DFT-PBEsol gives MgHfCuZn (F-43m, #216) a volume per atom of 16.1 Å³ per atom.
LAK predicts that WMoGe$_{4}$ (Cmmm, #65) has a volume per atom of 15.4 Å³ per atom.
r2SCAN-L predicts that Li4OI2 (I4/mmm) has a volume per atom of 19.0 Å³ per atom.
DFT-r2SCAN predicts that Ca3Hf2ZrBi6 (C2/m) has a volume per atom of 29.9 Å³ per atom.
As measured, SrMg4 (P63/mmc) has a volume of 30.15 Å³/atom (diffraction). SevenNet-l3i5 (machine-learned potential) gives SrMg$_{4}$ (I4/m, #87) a volume per atom of 28.3 Å³ per atom.
r2SCAN-L gives Ir$_{2}$CuPtAl$_{4}$ (C222, #21) a volume per atom of 13.9 Å³ per atom.
In experiments on unstrained SiO2 (C2/c), the volume is 12.67 Å³/atom (298 K, diffraction). BKS (force field) gives moganite (SiO$_{2}$) (+1.5% biaxial strain in the (100) plane) (remark: doubtful) a volume per atom of 12.3 Å³ per atom.
PET-OMAD-S (machine-learned potential) gives ZrGaSi$_{2}$ (I4/mmm, #139) a volume per atom of 15.7 Å³ per atom.
SevenNet-l3i5 (machine-learned potential) gives Nb$_{8}$Ta$_{3}$W (C2/m, #12) a volume per atom of 18.2 Å³ per atom.
optB88-vdW gives AgSb (P21/m) a volume per atom of 22.9 Å³ per atom.
In the lab, CsPbBr3 (Pnma) shows a volume of 39.66 Å³/atom (293 K, diffraction). r2SCAN+rVV10+SOC predicts that orthorhombic CsPbBr$_{3}$ has a volume per atom of 36.8 Å³ per atom.
MACE-MPA-0 (machine-learned potential) predicts that Ba$_{2}$WO$_{5}$ (C2/c, #15) has a volume per atom of 17.2 Å³ per atom.
DFT-r2SCAN gives In$_{4}$NSbAs$_{2}$ (Pmm2, #25) a volume per atom of 26.0 Å³ per atom.
DFT-PBEsol predicts that Nb$_{2}$Cu$_{3}$Ag (P-6m2, #187) has a volume per atom of 14.2 Å³ per atom.
DFT-HSE06 predicts that CsRbNa2Ti2O6 (Amm2) has a volume per atom of 15.5 Å³ per atom.
vdW-DF3-opt2 gives Ba$_{4}$N$_{2}$HBr (R-3m, #166) a volume per atom of 26.3 Å³ per atom.
r2SCAN+SOC predicts that Ti$_{2}$AlN MAX phase has a volume per atom of 13.1 Å³ per atom.
Measurements on LiGaS2 (Pna21) find a volume of 20.01 Å³/atom (diffraction). PET-MAD-S 1.6 (machine-learned potential) gives LiGaS$_{2}$ (I-42d, #122) a volume per atom of 20.0 Å³ per atom.
DFT-PBEsol predicts that In$_{2}$Ga$_{2}$As$_{3}$Sb (P3m1, #156) (+1.6% uniaxial strain along [1-100]) has a volume per atom of 27.1 Å³ per atom.
DFT-r2SCAN gives Hg$_{2}$Zn$_{2}$Se$_{3}$Te (Cm, #8) a volume per atom of 27.4 Å³ per atom.
rVV10 predicts that Ga$_{2}$AlTe$_{3}$ (C2/m, #12) has a volume per atom of 31.6 Å³ per atom.
rVV10 predicts that In$_{2}$Ga$_{2}$STe$_{3}$ (P3m1, #156) (-1.5% biaxial strain in the (0001) plane) has a volume per atom of 31.3 Å³ per atom.
DFT-r2SCAN predicts that Mg$_{3}$PbSe$_{4}$ (Pmmm, #47) has a volume per atom of 23.1 Å³ per atom.
WC gives LuO$_{2}$ (Immm, #71) a volume per atom of 12.6 Å³ per atom.